Calculated properties

formula; symmetry; system; theory; remark; result; measured
iron dioxide; #46; -; r2SCAN+U; -; "volumetric mass density 2.59 g/cm3; energy above the convex hull of competing phases 482 meV per atom"; -
FeSiO3; Pbca; -; r2SCAN+U; -; heat of formation -2.48 eV per atom; formation enthalpy = -1195 kJ/mol (298.15 K, critical evaluation of calorimetric and phase-equilibrium data)
LiV3Se4; P-43m; -; r2SCAN; -; "maximum local moment m_max 2.27 Bohr magnetons; saturation magnetization 0.49 T; abs((N_↑ − N_↓)/(N_↑ + N_↓)) at EF 100 %; E(lowest non-FM order) − E(FM) 84 meV per magnetic atom"; -
BaCuFeO3; #64; -; r2SCAN+U; -; net spin moment 0.00 μB/atom; -
InTaO2; #25; -; r2SCAN; -; volume per atom 17.1 Å³ per atom; -
RbMgNbO4; #33; -; r2SCAN; -; heat of formation -2.75 eV per atom; -
TiSnWO7; P21/c; -; r2SCAN+rVV10; -; heat of formation -2.48 eV per atom; -
Fe2Pd3CuAl6; #123; (0 0 1) facet; r2SCAN; -; workfunction 4.49 eV; -
KMn4Fe2O11(OH); C2/m; -; r2SCAN+U; -; heat of formation -1.79 eV per atom; -
AlVO3; #148; -; r2SCAN; -; volume per atom 9.3 Å³ per atom; -
YMn2CmO3Se2; #21; -; r2SCAN; -; bulk elastic modulus 79 GPa; -
Co3Ag3Sb4; C2/m; -; r2SCAN+rVV10; -; "maximum local moment m_max 0.83 Bohr magnetons; saturation magnetization 0.00 T; abs((N_↑ − N_↓)/(N_↑ + N_↓)) at EF 0.00 %"; -
Sr3Nb2CS4; P2/m; -; r2SCAN; -; "energy above the convex hull of competing phases 87 meV per atom; cohesive energy (E_coh) 5.54 eV per atom"; -
chalcopyrite CuBS2; -; -; HSE06; -; computed lowest direct bandgap 2.76 eV; optical gap = 3.61 eV (at an unstated temperature, by diffuse reflectance, on a powder)
Li14ZnSn; #123; -; HSE06; -; computed band gap Eg 0.00 eV; -
Sc4Ru2CdZn; #123; -; r2SCAN+rVV10; -; bulk elastic modulus 111 GPa; -
AlGeSe; #10; -; HSE06; -; "computed lowest direct bandgap 1.37 eV; computed electronic band gap Eg with SOC included 1.29 eV"; -
V3W5Cu2; P-1; -; r2SCAN; the magnetic order is undecided; net spin moment 0.04 μB/atom; -
CoNi2In5; #21; -; r2SCAN; -; "volumetric mass density 8.62 g/cm3; energy above the convex hull of competing phases 55 meV per atom; cohesive energy (E_coh) 3.35 eV per atom; total density of states (TDOS) at EF 0.42 per eV per atom"; -
cuprite (copper(I) oxide); -; -; r2SCAN+U; -; volume per atom 12.8 Å³ per atom; volume = 12.97 Å³/atom (diffraction)
aluminum oxide; #38; -; r2SCAN; -; volume per atom 12.4 Å³ per atom; Al2O3 (R-3c): volume = 8.47 Å³/atom (diffraction)
Mg2NF; #166; -; r2SCAN; -; heat of formation -1.92 eV per atom; -
TaMnAl; #63; -; r2SCAN; -; heat of formation -0.32 eV per atom; -
Mg5Si6; #12; spin polarization neglected; r2SCAN; -; "volumetric mass density 2.44 g/cm3; cohesive energy (E_coh) 3.25 eV per atom; total density of states (TDOS) at EF 0.318 per eV per atom"; -